crystal & symmetry & system & method & remark & result & experimental value \\
\hline
gadolinium oxide & P4̄m2, no. 115 & - & r2SCAN & - & mean atomic volume 16.3 Å³/atom & Gd2O3 (Ia-3): volume 15.70 Å³/atom (diffraction) \\
YScN₂ & P4/mmm, no. 123 & - & WC+SOC & - & computed band gap E_g 0.00 eV & - \\
ordered Ga₀.₅Al₀.₅P & P4̄m2, no. 115 & +3% [100] uniaxial strain, lateral dimensions fixed & rev-vdW-DF2 & - & E_strain 8.746 meV/atom; uniaxial tensile stress (negative in compression) 4.341 GPa & - \\
Co₆TaTi & P4/mmm, no. 123 & +3% (100) biaxial strain & EAM (force field) & - & E_strain 10.05 meV/atom; average in-plane stress (tensile positive) 3.932 GPa & - \\
NbLuSi₂ & Pmc2₁, no. 26 & - & r²SCAN+SOC & - & D(E) averaged from about 0.2 eV below to about 0.2 eV above E_F 0.235 states/eV per atom & - \\
La2ScAlO6 & I4/m & on the lattice of Lu2ScAlO6 & r2SCAN & - & m_e* 0.61 m_e & - \\
In₈P₃As₂Sb₃ & Pm, no. 6 & +1.5% (100) biaxial strain & SevenNet-0 (machine-learned potential) & - & E_strain 2.583 meV/atom; average in-plane stress (tensile positive) 0.890 GPa & - \\
ZrHf₃CN₃ & Pmm2, no. 25 & -3% (001) biaxial strain & PBEsol & - & computed band gap E_g 0.00 eV & - \\
CuVI₂F & C2/m, no. 12 & - & HSE03 & - & net spin moment 0.00 μB/atom & - \\
SnGe₂SiO₈ & Cmmm, no. 65 & -1% strain applied along the [100] axis & MACE-MPA-0 (machine-learned potential) & - & E_strain 1.230 meV/atom; uniaxial tensile stress (negative in compression) -4.005 GPa & - \\
ScLuAl2O6 & P21/c & - & PET-MAD-S 1.6 (machine-learned potential) & - & mean atomic volume 11.0 Å³/atom & - \\
ordered Sn₀.₂Si₀.₃Ge₀.₅ & R3m, no. 160 & +1.5% [0001] uniaxial strain, lateral dimensions fixed & PET-OMAD-S (machine-learned potential) & - & E_strain 1.995 meV/atom; uniaxial tensile stress (negative in compression) 1.764 GPa & - \\
Sc5InN6 & Cmmm & -1% biaxial strain in the (001) plane & LDA & - & computed band gap E_g 0.18 eV & - \\
WNbS₃Te & P3m1, no. 156 & -2% (0001) biaxial strain & LDA & - & D(E) averaged from about 0.2 eV below to about 0.2 eV above E_F 0.442 states/eV per atom & - \\
tetragonal tungsten trioxide & P4/ncc, no. 130 & under 8 GPa & r2SCAN & - & min. optical phonon freq. at Γ (imag. as negative) -90.22 cm-1 & - \\
Ni₆PtCo & Pmm2, no. 25 & - & PBEsol & - & D(E) averaged from about 0.2 eV below to about 0.2 eV above E_F 1.479 states/eV per atom; near-E_F spin polarization -74.78 %; maximum local spin moment 1.890 μB & - \\
SnGeSi & P3m1, no. 156 & -1.2% strain applied along the [0001] axis & r2SCAN & - & D(E) averaged from about 0.2 eV below to about 0.2 eV above E_F 0.026 states/eV per atom; E_strain 1.618 meV/atom; uniaxial tensile stress (negative in compression) -1.582 GPa & - \\
ordered Ge₀.₂₅Sn₀.₇₅C & R3m, no. 160 & - & PBEsol & - & E_form 0.99 eV atom⁻¹ & - \\
PdTeSe & C2/m, no. 12 & -1.5% strain applied along the [010] axis & PBE & - & unit-cell edge length a 12.09 Å; cell parameter along the b axis 3.894 Å; c lattice constant 6.902 Å; ρ 7.640 g/cc; mean distance to the closest neighbouring atom 2.609 Å; shortest Pd nearest-neighbour distance 2.568 Å & - \\
AuPd & Imma, no. 74 & - & PBEsol & - & mean atomic volume 15.9 Å³/atom & - \\
Ru₂LaGe₂ & I4/mmm, no. 139 & - & PET-OMAD-S (machine-learned potential) & - & mean atomic volume 18.3 Å³/atom & - \\
β-Ga2O3 & C2/m & +3% uniaxial strain along [100] & PET-OMat-S (machine-learned potential) & - & E_strain 4.230 meV/atom; uniaxial tensile stress (negative in compression) 4.082 GPa & - \\
HgGeN₂ & P3m1, no. 156 & - & PBE & doubtful & D(E) averaged from about 0.2 eV below to about 0.2 eV above E_F 0.148 states/eV per atom & - \\
CuW₃Ti₂ & C2, no. 5 & under 12 GPa & r2SCAN & - & mean atomic volume 14.7 Å³/atom & - \\
ordered Sc₀.₅In₀.₅N & Pm, no. 6 & - & PET-OMat-S (machine-learned potential) & - & Voigt–Reuss–Hill shear modulus 100.8 GPa; Hill-averaged Young's modulus 254.2 GPa & - \\
KScSn2O6 & Pmm2 & +1.5% biaxial strain in the (010) plane, other dimensions held & PBE & - & average in-plane stress (tensile positive) 3.148 GPa & - \\
CrNiSe2 & P-3m1 & +1.6% uniaxial strain along [1-100] & PBE & - & computed band gap E_g 0.00 eV & - \\
CdMgGe₂O₆ & R3, no. 146 & - & PBE & - & harmonic mean of the directional hole effective masses 2.306 m_e & - \\
Sc2In3GaN6 & P4mm & -1.2% uniaxial strain along [001] & PBE & - & E_strain 1.142 meV/atom; uniaxial tensile stress (negative in compression) -2.436 GPa & - \\
Zr₂HfN₃ & P3̄m1, no. 164 & -1% (0001) biaxial strain & vdW-DF & - & D(E) averaged from about 0.4 eV below to about 0.4 eV above E_F 0.325 states/eV per atom & - \\
Ti₄CaSrPb₂O₁₂ & I4/mmm, no. 139 & - & PBE+U & doubtful & harmonic mean of the directional hole effective masses 1.364 m_e & - \\
Al₂GaP₃ & P3m1, no. 156 & - & PBEsol0 & - & computed direct band gap 3.459 eV & - \\